## CsCl-type ThBi
r2SCAN+SOC results
volume: 30 Å³ per atom

## YLuTa2N4O2 (Fmm2, orthorhombic)
MACE-MPA-0+D3(BJ) (machine-learned potential) results
volume: 12 Å³ per atom

## FeCoPtPd (Pmmm, orthorhombic)
PBEsol results
volume: 13 Å³ per atom

## Y3InS6 (Cmc21, orthorhombic), ε_[100] = -0.75%, uniaxial
SevenNet-0 (machine-learned potential) results
volume: 24 Å³ per atom

## Pd7In (I4/mmm), at 2.5 GPa
OFR2 results
volume: 15 Å³ per atom

## Pt3S5Se (R3, rhombohedral)
r2SCAN+rVV10 results
volume: 19 Å³ per atom

## FeCo4Ni2Pd (Pm, monoclinic)
r2SCAN results
volume: 11 Å³ per atom

## V6GaFe (Pm-3)
MACE-MPA-0 (machine-learned potential) results
volume: 13 Å³ per atom

## LiMgLa2Ru2Si4 (C222, orthorhombic)
r2SCAN+SOC results
volume: 18 Å³ per atom

## Co2B (I4/mcm, tetragonal), -1.2% biaxial strain parallel to (001)
LDA results
volume: 8 Å³ per atom
expt.: unstrained Co2B (I4/mcm): volume 8.85 Å³/atom (diffraction)

## Sn2Si4GeC (Pm, monoclinic), under 1.5 GPa
PBEsol results
volume: 20 Å³ per atom

## YCl3 (Pmmn)
LDA results
volume: 25 Å³ per atom
expt.: YCl3 (C2/m): volume 31.05 Å³/atom (diffraction)

## BaSrLa2N2O2 (R3m, rhombohedral), ordering with R3m symmetry, 30% of pairs unlike
PBEsol results
volume: 19 Å³ per atom

## PtAgF4 (C2/m, monoclinic)
WC results
volume: 15 Å³ per atom

## Nb6Cu7 (R-3m)
HSE06 results
volume: 15 Å³ per atom

## SiH4 (C2/c, monoclinic), under 2 GPa
PBEsol+D3 results
remark: doubtful: it relaxed to a cell whose proportions differ from the given one's by over 8%
volume: 9 Å³ per atom

## C4Cl6Ge2O4Ru (P21/c, monoclinic), under 3 GPa
r2SCAN+D3(BJ) results
volume: 18 Å³ per atom
expt.: C4Cl6Ge2O4Ru (P21/c) at ambient pressure: volume 22.58 Å³/atom (diffraction)

## Sc2OS2 (P4/nmm)
SevenNet-0 (machine-learned potential) results
volume: 18 Å³ per atom

## Mg2Zn3S2Se3 (Imm2), +1% biaxial strain in the (010) plane
HSE06 results
volume: 23 Å³ per atom

## C20H8S2 (P21/c), at 2 GPa
rVV10 results
volume: 10 Å³ per atom
expt.: C20H8S2 (P21/c) at ambient pressure: volume 10.75 Å³/atom (173 K, diffraction)

## Nb4S6TeSe (Pm, monoclinic)
rev-vdW-DF2 results
volume: 20 Å³ per atom

## Rb2NbBr2I4 (I4/mmm, tetragonal)
PBEsol results
volume: 37 Å³ per atom

## Si2CSn (Pmm2, orthorhombic), under 3 GPa
PET-OMat-S (machine-learned potential) results
volume: 17 Å³ per atom

## In3Ga3Al4P6Bi4 (Cm)
PBEsol results
volume: 26 Å³ per atom